Simulation summary

crystal & space group & case & method & remark & result & lab value \\
\hline
Ba2Cu2PSbF2 & P4mm & on the lattice of Ba2Cu2AsSbF2 & HSE06 & - & theoretical energy band gap 0.00 eV & - \\
CuNbO$_3$ & P2$_1$/c & - & HSE06 & - & theoretical lowest direct band-gap energy E$_{dir}$ 1.971 eV; median energy of optical transitions 6.014 eV & CuNbO3 (C2/m): smallest direct gap = 2.09 eV (powder, diffuse reflectance) \\
InAl$_2$B$_2$Sb$_4$P & Imm2 & constrained to the InAl$_2$B$_2$Sb$_4$As lattice & optPBE-vdW & - & electron band mass 0.19 m₀ & - \\
SnGeS$_3$ & - & 2D slab & PBEsol & - & theoretical lowest direct band-gap energy E$_{dir}$ 1.786 eV & - \\
SrRuNi$_3$O$_8$ & R$\bar{3}$m & - & PBEsol & doubtful & mean atomic volume 12.9 Å³ per atom & - \\
OsO$_4$ & C2/c & under 1.5 GPa & rev-vdW-DF2 & - & mean atomic volume 14.5 Å³ per atom & OsO4 (C2) at ambient pressure: volume = 16.43 Å³/atom (diffraction) \\
CaCoRuGe$_2$ & I$\bar{4}$m2 & - & SCAN+rVV10 & - & electronic density of states near the Fermi level (within about 0.2 eV) 0.558 states/eV per atom & - \\
ordered SnTe$_{0.25}$S$_{1.75}$ & P3m1 & +3% biaxial (0001) strain at constant perpendicular cell length & LDA & - & theoretical lowest direct band-gap energy E$_{dir}$ 0.886 eV & - \\
NaFeAlH$_6$ & P312 & under biaxial strain of -1.5% in the (0001) plane & GLLB-SC & - & electron band mass 1.10 m₀ & - \\
GdRh5Ga & R-3 & - & PBE+U & - & a-axis lattice constant 5.141 Å; c-axis length 30.60 Å & - \\
HfCuGa$_2$ & Cmcm & - & r2SCAN-L & - & electronic density of states near the Fermi level (within about 0.2 eV) 0.455 states/eV per atom & - \\
Hf5S4 & I4/m & - & HSE06 & - & theoretical energy band gap 0.00 eV & - \\
CrRu$_5$Si$_4$ & P4/mmm & - & mBEEF & not the ground state & net spin moment 0.26 μB/atom & - \\
VCrIr$_{10}$ & Imm2 & - & PET-OMat-S (machine-learned potential) & without LO-TO splitting & highest Γ-point phonon frequency 254 cm-1 & - \\
ordered Sc$_{0.25}$Al$_{0.75}$N & P$\bar{4}$3m & - & LDA & - & shear modulus (VRH average) 82.08 GPa; polycrystalline Young's modulus (Hill) 215.7 GPa; elastic stiffness constant C$_{11}$ 255.8 GPa; elastic stiffness constant C$_{12}$ 162.2 GPa; elastic stiffness constant C$_{44}$ 119.5 GPa & - \\
Fe$_2$Co$_3$Ga & C2/m & - & HSE06 & - & theoretical energy band gap 0.00 eV & - \\